Calculations on LiCd2InTe4 in I-42m with DD-r2SCANH yield a computed energy gap of 2.26 eV.

With DFT-r2SCAN, we obtain for MgHf4TiNi6 in Imm2 (biaxial ε∥ = -1%, (001) plane) a computed energy gap of 0.00 eV.

With DFT-PBEsol, we obtain for Li2TaO3 in C2/m (ordered variant in Immm) a computed energy gap of 0.00 eV.

With DFT-r2SCAN, we obtain for Fe5Ge in P-3m1 (under biaxial strain of +1% in the (11-20) plane, other dimensions fixed) a computed energy gap of 0.00 eV.

Calculations on Zr4InBi in Cmmm (biaxial ε∥ = +3%, (100) plane) with MVS yield a computed energy gap of 0.00 eV.

With WC, we obtain for Cu7Fe in Fm-3m (remark: not the ground state) a computed energy gap of 0.00 eV.

With PBEsol+SOC, we obtain for CoAu7Si2 in I4/mmm (on the lattice of CoPt7Si2) a computed energy gap of 0.00 eV.

Calculations on VMo5Si2 in P-4m2 (same cell size and shape as VMo5Ge2) with DFT-HSE06 yield a computed energy gap of 0.00 eV.

With PBEsol+D3(BJ), we obtain for ordered Cs0.5K0.5InF3 in R3 (biaxial ε∥ = +2.4%, (10-10) plane) a computed energy gap of 3.02 eV.

With WC, we obtain for Ni2AuAgIn4 in P2/m a computed energy gap of 0.00 eV.

With DFT-PBEsol, we obtain for C54-titanium disilicide (sheared by +2.25% between the [100] and [001] axes) a computed energy gap of 0.00 eV. Measurements on unstrained TiSi2 (Fddd) find a band gap of 0 eV (a metal, no gap).

Calculations on TaTiPtSe6 in Cm (P = 2 GPa) with PBEsol+DMFT yield a computed energy gap of 0.00 eV.

Calculations on CoNiZrSi2 in F222 (on the lattice of CoPdZrSi2) with DFT-PBEsol yield a computed energy gap of 0.00 eV.

With DFT-HSE06, we obtain for Mg3HgZn2S6 in P1 (P1 ordering, 50% unlike pairs) a computed energy gap of 3.19 eV.

Calculations on C22H14N2 in P2_1/c (P = 4.5 GPa) with HISS yield a computed energy gap of 2.73 eV.

Calculations on Y2Si2O7 in P21/m (+1% biaxial strain in the (010) plane) with DFT-HSE06 yield a computed energy gap of 7.01 eV.

With r2SCAN+rVV10, we obtain for CrMoO6 in P4/mmm (P = 2.5 GPa) a computed energy gap of 0.00 eV.

With DFT-r2SCAN, we obtain for ReCoGe in P-62m (same cell size and shape as MnCoGe) (remark: doubtful: it relaxed to a cell whose proportions differ from the given one's by over 8%) a computed energy gap of 0.00 eV.

With HSE06+D3(BJ), we obtain for Bi3TeS2 in P-3m1 a computed energy gap of 0.00 eV.

With DFT-r2SCAN, we obtain for L12 Fe3Ga in Pm-3m (ε_[111] = +0.75%, uniaxial) a computed energy gap of 0.00 eV.

Calculations on NbSn in R-3m with optPBE-vdW yield a computed energy gap of 0.00 eV.

With DFT (LDA), we obtain for CaIrAlO6 in P-31c (on the lattice of BaIrAlO6) (remark: doubtful: the gap is so narrow that the bands may be crossed or inverted) a computed energy gap of 0.07 eV.

With SCAN0, we obtain for In2ZrCl6 in P-31m a computed energy gap of 3.96 eV.

With DFT-HSE06, we obtain for ordered Rb2Zn0.5Cd0.5Ge0.5Sn0.5 in Cm (Cm ordering, 67% unlike pairs) a computed energy gap of 0.82 eV.

With DFT-HSE06, we obtain for Sc4RuRh in I422 (P = 4 GPa) a computed energy gap of 0.00 eV.

Calculations on SrCaNI in P6_3mc with DD-r2SCANH yield a computed energy gap of 3.65 eV.

Calculations on C2N4O4S3 in C2/c with HSE06+D3 yield a computed energy gap of 2.81 eV.

Calculations on ordered AlP0.6As0.4 in C2 (same cell size and shape as Ga5P3As2) with HSE06@PBE yield a computed energy gap of 2.16 eV.

With DFT-HSE06, we obtain for CsSnH in P21/m a computed energy gap of 1.01 eV.

With mBJ, we obtain for LiSr2AuO4 in P4/mmm (-2% biaxial strain in the (001) plane) a computed energy gap of 2.75 eV.

With GW (G₀W₀@r2SCAN), we obtain for La2ScInO6 in P2_1/c (P = 6 GPa) a computed energy gap of 6.03 eV.

With DFT-HSE06, we obtain for Ba3Sr2CdO6 in C2 a computed energy gap of 3.80 eV.